Calculated properties

compound & symmetry & case & measured & theory & remark & compression modulus [GPa] \\
\hline
K2CdZnSb2 & P-6m2 & - & - & PET-MAD-S 1.6 (machine-learned potential) & - & 25 \\
hcp Cd & P63/mmc & - & bulk modulus = 47.1 GPa & PBEsol & - & 56 \\
monoclinic TiPt$_2$IrSi$_4$ & Pm & - & - & MACE-MPA-0 (machine-learned potential) & - & 162 \\
trigonal AlIn$_2$Sb$_3$ & P3m1 & - & - & r2SCAN & - & 48 \\
tetragonal SnZnMn$_6$C$_2$ & P4/mmm & - & - & MACE-MPA-0 (machine-learned potential) & - & 127 \\
orthorhombic PTaO$_4$ & Cmmm & - & - & PBEsol & - & 274 \\
rhombohedral Co$_3$Pd$_2$Si$_{10}$ & R-3m & - & - & PET-OMat-S (machine-learned potential) & - & 136 \\
BaSrCr2O6 & Fm-3m & - & - & PET-OMat-S (machine-learned potential) & not the ground state & 148 \\
beta′-ZnAg & Pm-3m & - & - & PBEsol & - & 119 \\
TaWMo2N4 & P3m1 & - & - & PET-OMat-S (machine-learned potential) & - & 347 \\
NaLaSn2O6 & P4/mmm & at 12 GPa & - & PBE & - & 201 \\
monoclinic FePd & C2/m & - & - & EAM (force field) & - & 177 \\
zinc-blende CdS & F-43m & - & CdS (greenockite, P63mc): bulk modulus = 60.7 GPa (single crystal, 298 K, adiabatic, constant electric field) & r²SCAN+D4 & - & 62 \\
trigonal PtPbS$_4$ & P-3m1 & - & - & PBE+D3(BJ) & - & 49 \\
hexagonal Ca$_4$CsAsO$_3$ & P-6m2 & - & - & MACE-MPA-0 (machine-learned potential) & - & 35 \\
B1 potassium hydride & - & - & bulk modulus = 15.6 GPa (powder, high-pressure X-ray diffraction) & PET-OMAD-S (machine-learned potential) & - & 14 \\
monoclinic nickel cobalt sulfide & C2/m & - & - & revPBE & - & 93 \\
orthorhombic Co$_2$Fe$_2$HfY & Imm2 & - & - & MACE-MPA-0 (machine-learned potential) & - & 125 \\
cubic barium fluoride & Fm-3m & - & bulk modulus = 58.1 GPa (adiabatic) & LDA & - & 73 \\
rhombohedral Zr$_2$Hf$_3$CN$_4$ & R3m & - & - & MACE-MPA-0 (machine-learned potential) & - & 263 \\
full-Heusler InCu$_2$Mn & - & - & - & MACE-MPA-0 (machine-learned potential) & - & 110 \\
rhombohedral indium sulfide & R-3m & - & In2S3 (I41/amd): bulk modulus = 57 GPa (powder, 300 K, synchrotron X-ray diffraction in a diamond anvil cell) & SevenNet-l3i5+D3(BJ) (machine-learned potential) & - & 40 \\
orthorhombic ordered Ge$_{0.5}$Sn$_{0.5}$O$_2$ & Cmmm & - & - & PBE & - & 188 \\
monoclinic ordered Ta$_{0.5}$Nb$_{0.5}$P & C2/m & - & - & MACE-MPA-0 (machine-learned potential) & - & 147 \\
hexagonal AlCsSiO$_4$ & P6$_3$ & - & AlCsSiO4 (ABW framework type zeolite, orthorhombic, Pna21): bulk modulus = 42 GPa (298 K, third-order Birch-Murnaghan fit, synchrotron powder X-ray diffraction) & SevenNet-l3i5 (machine-learned potential) & - & 67 \\
tetragonal SnBe$_2$LiGe & P4/nmm & - & - & PET-OMAD-S (machine-learned potential) & - & 64 \\
orthorhombic Al$_3$PAs$_2$ & Imm2 & - & - & r²SCAN+rVV10 & - & 82 \\
trigonal Ga$_2$In$_4$NSb$_5$ & P3m1 & - & - & PET-OMAD-S (machine-learned potential) & - & 48 \\
MgZnO2 & Cm & - & - & PET-MAD-S 1.6 (machine-learned potential) & - & 132 \\
hexagonal Pt$_6$SiGe$_2$ & P-6 & - & - & PET-OMat-S (machine-learned potential) & - & 179 \\
rhombohedral WVTi$_3$C$_5$ & R3m & - & - & GFN1-xTB (tight binding) & - & 273 \\
rhombohedral YRbS$_2$ & R-3m & - & - & PET-MAD-S 1.6 (machine-learned potential) & - & 43 \\